{"formula": "NiBiSc2O6", "sg": "R3, no. 146", "xc": "MACE-MPA-0 (machine-learned potential)", "remark": "without LO-TO splitting", "maximum zone-center phonon frequency (no LO-TO splitting) [cm^-1]": 559}
{"formula": "La4InSnSi4", "sg": "P4/m", "xc": "DFT-PBE", "remark": "without LO-TO splitting", "maximum zone-center phonon frequency (no LO-TO splitting) [cm^-1]": 369}
{"formula": "La3Si2N3O4", "sg": "Immm, no. 71", "xc": "MACE-MPA-0 (machine-learned potential)", "remark": "without LO-TO splitting", "maximum zone-center phonon frequency (no LO-TO splitting) [cm^-1]": 902}
{"formula": "rutile SnO2", "sg": "P42/mnm", "case": "+1.2% biaxial strain in the (110) plane", "xc": "DFT-PBE", "remark": "without LO-TO splitting", "maximum zone-center phonon frequency (no LO-TO splitting) [cm^-1]": 687, "experimental value": "unstrained SnO2 (rutile, P42/mnm): highest zone-centre phonon = 776 cm⁻¹ (B2g Raman)"}
{"formula": "δ′-NbN", "sg": "P63/mmc, no. 194", "xc": "DFT-PBEsol", "remark": "without LO-TO splitting", "maximum zone-center phonon frequency (no LO-TO splitting) [cm^-1]": 567}
{"formula": "ordered Ga0.75Al0.25N", "sg": "P3m1, no. 156", "case": "+2% biaxial strain in the (0001) plane", "xc": "DFT-PBEsol", "remark": "without LO-TO splitting", "maximum zone-center phonon frequency (no LO-TO splitting) [cm^-1]": 740}
{"formula": "Ga2PN", "sg": "P-4m2, no. 115", "xc": "DFT (LDA)", "remark": "without LO-TO splitting", "maximum zone-center phonon frequency (no LO-TO splitting) [cm^-1]": 505}
{"formula": "BiLiO2", "sg": "R-3m, no. 166", "xc": "PBE+D3(BJ)", "remark": "without LO-TO splitting", "maximum zone-center phonon frequency (no LO-TO splitting) [cm^-1]": 412}
{"formula": "ZnTe", "sg": "P6422, no. 181", "xc": "DFT-PBEsol", "remark": "without LO-TO splitting", "maximum zone-center phonon frequency (no LO-TO splitting) [cm^-1]": 203, "experimental value": "ZnTe (zinc blende, F-43m): highest zone-centre phonon = 177 cm⁻¹ (single crystal, 300 K, off-resonance Raman)"}
{"formula": "In2ScTiO6", "sg": "I4/m", "xc": "MACE-MPA-0 (machine-learned potential)", "remark": "without LO-TO splitting", "maximum zone-center phonon frequency (no LO-TO splitting) [cm^-1]": 740}
{"formula": "Ti2AlCuO6", "sg": "R3, no. 146", "case": "-0.75% biaxial strain in the (0001) plane", "xc": "DFT-PBEsol", "remark": "without LO-TO splitting", "maximum zone-center phonon frequency (no LO-TO splitting) [cm^-1]": 718}
{"formula": "C", "sg": "Fd-3m, no. 227", "case": "+1% biaxial strain in the (001) plane", "xc": "PBEsol+D3(BJ)", "remark": "without LO-TO splitting", "maximum zone-center phonon frequency (no LO-TO splitting) [cm^-1]": 1304, "experimental value": "unstrained C (diamond, Fd-3m): highest zone-centre phonon = 1332 cm⁻¹ (single crystal, T2g, Raman)"}
{"formula": "HgCd2S3", "sg": "I-4m2, no. 119", "case": "+1% biaxial strain in the (001) plane", "xc": "DFT (r2SCAN)", "remark": "without LO-TO splitting", "maximum zone-center phonon frequency (no LO-TO splitting) [cm^-1]": 278}
{"formula": "Cd4Si3GeN8", "sg": "P1, no. 1", "xc": "SevenNet-0+D3(BJ) (machine-learned potential)", "remark": "without LO-TO splitting", "maximum zone-center phonon frequency (no LO-TO splitting) [cm^-1]": 900}
{"formula": "Ge3Si5", "sg": "Amm2", "xc": "DFT-PBEsol", "remark": "without LO-TO splitting", "maximum zone-center phonon frequency (no LO-TO splitting) [cm^-1]": 484}
{"formula": "WMoTe4", "sg": "P-6m2", "xc": "optB88-vdW", "remark": "without LO-TO splitting", "maximum zone-center phonon frequency (no LO-TO splitting) [cm^-1]": 271}
{"formula": "Mo2W", "sg": "P-3m1, no. 164", "xc": "DFT (r2SCAN)", "remark": "without LO-TO splitting", "maximum zone-center phonon frequency (no LO-TO splitting) [cm^-1]": 242}
{"formula": "ordered Ga0.5Al0.5N", "sg": "R3m, no. 160", "case": "+1% biaxial strain in the (0001) plane", "xc": "DFT (LDA)", "remark": "without LO-TO splitting", "maximum zone-center phonon frequency (no LO-TO splitting) [cm^-1]": 716}
{"formula": "Cu2CrO4", "sg": "C2/c", "xc": "MACE-MPA-0 (machine-learned potential)", "remark": "without LO-TO splitting", "maximum zone-center phonon frequency (no LO-TO splitting) [cm^-1]": 521}
{"formula": "Mo2NbGe6", "sg": "C222", "xc": "PET-OMat-S (machine-learned potential)", "remark": "without LO-TO splitting", "maximum zone-center phonon frequency (no LO-TO splitting) [cm^-1]": 260}
{"formula": "H2FeO2", "case": "2D slab, -0.5% biaxial strain in its plane", "xc": "DFT (r2SCAN)", "remark": "without LO-TO splitting", "maximum zone-center phonon frequency (no LO-TO splitting) [cm^-1]": 3841}
{"formula": "SnMgP2", "sg": "P3m1, no. 156", "xc": "DFT-PBE", "remark": "without LO-TO splitting", "maximum zone-center phonon frequency (no LO-TO splitting) [cm^-1]": 374}
{"formula": "TlBiS2", "sg": "R-3m", "case": "+1.5% biaxial strain in the (0001) plane", "xc": "DFT-PBE", "remark": "without LO-TO splitting", "maximum zone-center phonon frequency (no LO-TO splitting) [cm^-1]": 226}
{"formula": "2H-SiC", "sg": "P63mc, no. 186", "case": "-0.75% biaxial strain in the (0001) plane", "xc": "DFT-PBE", "remark": "without LO-TO splitting", "maximum zone-center phonon frequency (no LO-TO splitting) [cm^-1]": 819, "experimental value": "unstrained SiC (3C (zinc blende), F-43m): highest zone-centre phonon = 797.5 cm⁻¹ (292 K, FTIR reflectance)"}
{"formula": "ReC2", "sg": "P63/mmc, no. 194", "xc": "DFT-PBEsol", "remark": "without LO-TO splitting", "maximum zone-center phonon frequency (no LO-TO splitting) [cm^-1]": 640}
{"formula": "B3NP2", "sg": "P3m1, no. 156", "xc": "GFN1-xTB (tight binding)", "remark": "without LO-TO splitting", "maximum zone-center phonon frequency (no LO-TO splitting) [cm^-1]": 970}
{"formula": "ZrS2", "case": "sheet", "xc": "DFT-PBEsol", "remark": "without LO-TO splitting", "maximum zone-center phonon frequency (no LO-TO splitting) [cm^-1]": 342}
{"formula": "HfSeTe", "case": "2D slab", "xc": "PW91", "remark": "without LO-TO splitting", "maximum zone-center phonon frequency (no LO-TO splitting) [cm^-1]": 201}
{"formula": "cubic BaF2", "case": "-3% biaxial strain in the (110) plane", "xc": "PW91", "remark": "without LO-TO splitting", "maximum zone-center phonon frequency (no LO-TO splitting) [cm^-1]": 261, "experimental value": "unstrained BaF2 (fluorite, Fm-3m): highest zone-centre phonon = 240.9 cm⁻¹ (single crystal, 300 K, Raman spectroscopy)"}
{"formula": "In4P2AsSb", "sg": "Cm, no. 8", "xc": "DFT-PBEsol", "remark": "without LO-TO splitting", "maximum zone-center phonon frequency (no LO-TO splitting) [cm^-1]": 303}
{"formula": "CrLiAsBr", "sg": "P3m1, no. 156", "xc": "revPBE", "remark": "without LO-TO splitting", "maximum zone-center phonon frequency (no LO-TO splitting) [cm^-1]": 305}
{"formula": "ZrPbO3", "sg": "P4mm, no. 99", "xc": "DFT-PBEsol", "remark": "without LO-TO splitting", "maximum zone-center phonon frequency (no LO-TO splitting) [cm^-1]": 554}